Crystal  Space group  Case  Theory  Remark  Theoretical bandgap energy [eV]  measured
Al2S3  I41md  -  DD-RSH-CAM  -  5.04  Al2S3 (wurtzite): band gap 4.1 eV (298 K)
PdSn4  P4/nbm  (100) surface, 12.9 Å film  HSE06 hybrid DFT  -  0.00  -
(001) RbSrCl₃ surface  No. 62  7.6 Å thin film  HISS  -  6.42  -
(100) dinickel silicide surface  No. 129  11.9 Å thin film  r2SCAN+rVV10  -  0.00  bulk Ni2Si (Pnma): band gap 0 eV (metallic, no gap)
PtS2Cl2  C2/m  sheet, 4 layers  HSE06+D3  -  1.39  -
HfW2TiO8  Imm2  (100) surface, 10.1 Å film  DFT (PBEsol)  -  0.00  -
Ca3Au2AgIn3  P-62m  -  WC  -  0.00  -
MgCdHgZnS₄  No. 82  -  HSEsol  -  2.31  -
(110) PtAg surface  No. 129  7.9 Å thin film  HSE06 hybrid DFT  -  0.00  -
Cd₃HgAs₈  No. 21  -  r2SCAN meta-GGA  -  0.22  -
ScAlN₂  No. 115  -  TASK  -  3.15  -
In₃N₂P  No. 44  -  HISS  -  0.29  -
Hf3NbAl2  P-3m1  -  HSE06 hybrid DFT  -  0.00  -
BaZrN₂  -  (100)-cut slab, thickness ≈ 10 Å, Sr substituted for the outermost Ba  r2SCAN meta-GGA  -  1.62  -
(110) LaZrPd₂ surface  No. 123  4.7 Å thin film  HSE06 hybrid DFT  -  0.00  -
Ru₃Pt₅  No. 123  -  DFT-LDA  -  0.00  -
MgZn2S2Te  Imm2  (010) surface, 10.2 Å film  HSE06 hybrid DFT  -  2.13  -
Sb₄STe₅  No. 12  ultrathin sheet, layer number N = 1  PBEsol+D3(BJ)  -  0.55  -
(101̄0) Sc₄Rh₂CuZn surface  No. 166  3.9 Å thin film  WC  -  0.00  -
CdHgS₂  No. 115  -  HISS  -  1.56  -
(101̄0) CrRhAs surface  No. 189  11.1 Å thin film  PBEsol+DMFT  not the ground state  0.00  bulk CrRhAs (P-62m): band gap 0 eV (a metal, no gap)
(100) LiCaBi surface  No. 62  11.5 Å thin film  DFT (PBEsol)  -  0.43  -
TiCoAl  P63/mmc  (10-10) surface, 10.8 Å film  HSE06 hybrid DFT  -  0.00  -
LiScAuAl  No. 216  -  N12-SX  -  0.74  -